Simulation summary

formula; space group; system; theory; volume per atom [Å3/atom]; expt.
Ba3Ti2ZrO9; Cmmm; (001)-plane biaxial strain: -2.4%; r2SCAN; 13.0; -
InGa3O6; R3; (0001)-plane biaxial strain: +2%; GFN1-xTB (tight binding); 11.3; -
BiVO3; R3m; -; MACE-MPA-0 (machine-learned potential); 13.7; -
LiAsSe2; C2/m; -; r2SCAN; 22.4; LiAsSe2 (Cc): volume = 21.74 Å³/atom (100 K, diffraction)